Calculated properties

Mo₂N₂TaW in P4mm by PET-OMat-S (machine-learned potential) => Hill shear modulus 145.3 GPa, polycrystalline Young's modulus (Hill) 376.7 GPa, C11 482.7 GPa, C12 279.0 GPa, C13 189.0 GPa, C33 497.6 GPa
AlBPSb in P3m1 by MACE-MPA-0 (machine-learned potential) => Hill shear modulus 41.04 GPa, polycrystalline Young's modulus (Hill) 106.3 GPa, C11 155.1 GPa, C12 66.87 GPa, C13 42.54 GPa, C33 164.0 GPa
Hg₃Te₄Zn in P4̄3m by PET-OMAD-S (machine-learned potential) => Hill shear modulus 13.72 GPa, polycrystalline Young's modulus (Hill) 37.25 GPa, highest Γ-point phonon frequency of the simulation cell 164.5 cm-1, mixing energy relative to ZnTe and HgTe in the F4̄3m structure 7.225 meV atom⁻¹, Poisson's ratio (Hill) 0.357, longitudinal acoustic velocity (polycrystalline average) 2.881 km/s
tetragonal H₂Mg, -0.5% uniaxial strain along [110] by DFT-PBEsol => Hill shear modulus 32.76 GPa, polycrystalline Young's modulus (Hill) 81.29 GPa, strain-induced change in total energy 0.103 meV atom⁻¹, Poisson's ratio (Hill) 0.241, longitudinal acoustic velocity (polycrystalline average) 8.108 km/s
A15 AuV₃ in Pm3̄n by PET-OMAD-S (machine-learned potential) => Hill shear modulus 69.85 GPa, polycrystalline Young's modulus (Hill) 187.2 GPa, C11 339.5 GPa, C12 123.2 GPa, C44 51.75 GPa, Poisson's ratio (Hill) 0.340
scheelite-type NaO₄Re by DFT-PBEsol => Hill shear modulus 13.51 GPa, polycrystalline Young's modulus (Hill) 35.05 GPa, C11 50.03 GPa, C12 11.63 GPa, C13 21.47 GPa
AlAsInP in P3m1, +1.5% biaxial strain in the (0001) plane by DFT-PBEsol => Hill shear modulus 33.92 GPa, polycrystalline Young's modulus (Hill) 86.24 GPa, C11 110.7 GPa, C12 42.57 GPa, C13 31.82 GPa
ZrTe in P-6m2 by PET-OMAD-S (machine-learned potential) => Hill shear modulus 64.27 GPa, polycrystalline Young's modulus (Hill) 158.7 GPa, C11 144.3 GPa, C12 52.17 GPa, C13 81.11 GPa, C33 210.5 GPa
B1 BrLi by DFT-PBEsol => Hill shear modulus 19.15 GPa, polycrystalline Young's modulus (Hill) 47.08 GPa, C11 53.14 GPa, C12 16.94 GPa, C44 19.88 GPa; vs experiment: shear modulus = 14.7 GPa (rock salt, 300 K, Hill average of single-crystal elastic constants, ultrasonic pulse), Young's modulus = 37.67 GPa (NaCl structure, polycrystal, 298 K, Voigt-Reuss-Hill average of single-crystal constants, from single-crystal elastic constants), C11 = 39.4 GPa (single crystal, 298 K), C12 = 18.8 GPa (rock salt, single crystal), C44 = 19.3 GPa (NaCl structure, single crystal, 298 K, adiabatic, ultrasonic)
CaCu5-type Cu₅Y in P6/mmm by PET-OMAD-S (machine-learned potential) => Hill shear modulus 45.95 GPa, polycrystalline Young's modulus (Hill) 121.4 GPa, C11 169.6 GPa, C12 81.58 GPa, C13 80.57 GPa, C33 194.2 GPa
cubic F₂Pb, at 10 GPa by PET-OMAD-S (machine-learned potential) => Hill shear modulus 20.38 GPa, polycrystalline Young's modulus (Hill) 57.85 GPa, C11 147.1 GPa, C12 105.9 GPa, C44 20.22 GPa, Poisson's ratio (Hill) 0.419; vs experiment: F2Pb (Fm-3m) at ambient pressure: C11 = 96.1 GPa (at room temperature); F2Pb (cubic, Fm-3m) at ambient pressure: C12 = 47.2 GPa (single crystal, 300 K); F2Pb (fluorite, Fm-3m) at ambient pressure: shear modulus = 22.43 GPa (298 K, Hill average of single-crystal elastic constants, resonance), C44 = 24.54 GPa (single crystal), Poisson's ratio = 0.334 (298 K, Hill average of single-crystal elastic constants, resonance); F2Pb (β, Fm-3m) at ambient pressure: Young's modulus = 60.6 GPa
Tc in Fm3̄m by PET-OMAD-S (machine-learned potential) => Hill shear modulus 98.42 GPa, polycrystalline Young's modulus (Hill) 262.9 GPa, C11 349.1 GPa, C12 225.0 GPa, C44 134.1 GPa, Poisson's ratio (Hill) 0.336; vs experiment: Tc (hcp, P63/mmc): shear modulus = 123 GPa (polycrystal, 298 K), Young's modulus = 322 GPa (polycrystal, 298 K), Poisson's ratio = 0.31